First-principles data

We ran WC on MgScAl6 in P4/mmm and found that its electronic density of states near the Fermi level (within about 0.2 eV) is 0.407 states/eV per atom.
When ScGe2 in Cmcm is calculated with DFT-r2SCAN, the electronic density of states near the Fermi level (within about 0.2 eV) is 0.377 states/eV per atom.
When rutile TaO2 (-3.6% equibiaxial strain in (110)) is calculated with DFT-HSE06, the electronic density of states near the Fermi level (within about 0.2 eV) is 0.207 states/eV per atom.
We ran v2-sregTM on HfZn3Ga3 in R-3m and found that its electronic density of states near the Fermi level (within about 0.2 eV) is 0.275 states/eV per atom.
We ran DFT-r2SCAN on MgRuAl in Amm2 (in the MgRuGa lattice) and found that its electronic density of states near the Fermi level (within about 0.2 eV) is 0.337 states/eV per atom.
We ran DFT-PBEsol on YZr2Co2 in I4/mmm and found that its electronic density of states near the Fermi level (within about 0.2 eV) is 0.712 states/eV per atom.
When SrPdCu4 in P-6m2 (+1.5% equibiaxial strain in (0001)) is calculated with BLYP (remark: doubtful: the k-mesh, or the interpolation on it, may be too coarse), the electronic density of states near the Fermi level (within about 0.2 eV) is 0.292 states/eV per atom.
We ran DFT (LDA) on TaSe2 in Fmm2 and found that its electronic density of states near the Fermi level (within about 0.2 eV) is 0.825 states/eV per atom and its Fermi-surface average of vF is 2.616 10⁵ m/s.
When ZrCu2Sn in P63/mmc is calculated with DFT (LDA), the electronic density of states near the Fermi level (within about 0.2 eV) is 0.253 states/eV per atom.
When Ta2WGe2 in P4/mbm is calculated with mBEEF, the electronic density of states near the Fermi level (within about 0.2 eV) is 0.530 states/eV per atom.
We ran DFT-r2SCAN on Ti8W in I4/mmm and found that its electronic density of states near the Fermi level (within about 0.2 eV) is 1.894 states/eV per atom.
When SrScS2 in R-3m is calculated with DFT-r2SCAN, the electronic density of states near the Fermi level (within about 0.2 eV) is 0.444 states/eV per atom, the Fermi-surface average of vF is 4.986 10⁵ m/s, the Hill-averaged shear modulus GH is 50.64 GPa, the VRH-averaged elastic modulus E is 124.2 GPa, the elastic constant C11 is 134.2 GPa and the elastic constant C12 is 35.77 GPa.
When La2Rh2PdSn3 in Amm2 (+1% equibiaxial strain in (001)) is calculated with DFT-r2SCAN, the electronic density of states near the Fermi level (within about 0.2 eV) is 0.616 states/eV per atom, the elastic strain energy is 1.604 meV/atom and the mean in-plane stress (negative in compression) is 1.021 GPa.
We ran SOGGA11 on Mn3Ir in I4/mmm (+2.4% equibiaxial strain in (001)) and found that its electronic density of states near the Fermi level (within about 0.2 eV) is 1.552 states/eV per atom, its spin polarisation in the vicinity of the Fermi level is 4.31 % and its largest on-site spin moment is 0.351 μB. Measurements on unstrained Mn3Ir (L12 (AuCu3 type), Pm-3m) find an ordered moment of 2.6 μB (for Mn).
When Ca2RuCoSn4 in Amm2 ((001) in-plane biaxial strain of +1.5%, no out-of-plane cell relaxation) is calculated with DFT-PBEsol, the electronic density of states near the Fermi level (within about 0.2 eV) is 0.535 states/eV per atom, the elastic strain energy is 5.974 meV/atom and the mean in-plane stress (negative in compression) is 2.894 GPa.
We ran DFT-PBEsol on GaPdMn2N in P4/mmm (in the FePdMn2N lattice) (remark: doubtful) and found that its electronic density of states near the Fermi level (within about 0.2 eV) is 0.666 states/eV per atom.
We ran DFT-r2SCAN on Ta3WO6 in R3 and found that its electronic density of states near the Fermi level (within about 0.2 eV) is 0.549 states/eV per atom.
When Co2TaAl in P4/mmm is calculated with PBEsol+SOC, the electronic density of states near the Fermi level (within about 0.2 eV) is 0.723 states/eV per atom.
We ran r2SCAN+rVV10 on Zr2CoNiBi2 in P-4m2 and found that its electronic density of states near the Fermi level (within about 0.2 eV) is 0.454 states/eV per atom.
We ran DFT (LDA) on CaMn2P2 in I4/mmm and found that its electronic density of states near the Fermi level (within about 0.2 eV) is 0.785 states/eV per atom, its spin polarisation in the vicinity of the Fermi level is -27.46 % and its largest on-site spin moment is 0.884 μB. Measurements on CaMn2P2 (P-3m1) find an ordered moment of 4.2 μB (for Mn, give or take 0.5, at a low temperature, by neutron diffraction, on a single crystal).
We ran WC on TaNi2Si2 in I4/mmm and found that its electronic density of states near the Fermi level (within about 0.2 eV) is 0.499 states/eV per atom.
We ran DFT-r2SCAN on Ta5Sb in Cmmm (at a pressure of 0.5 GPa) and found that its electronic density of states near the Fermi level (within about 0.2 eV) is 0.654 states/eV per atom.
When AgKIn2O2 in Cm is calculated with DFT-PBEsol, the electronic density of states near the Fermi level (within about 0.2 eV) is 0.274 states/eV per atom.
When Hf4C2TeSe in P-6m2 is calculated with rVV10, the electronic density of states near the Fermi level (within about 0.2 eV) is 0.196 states/eV per atom.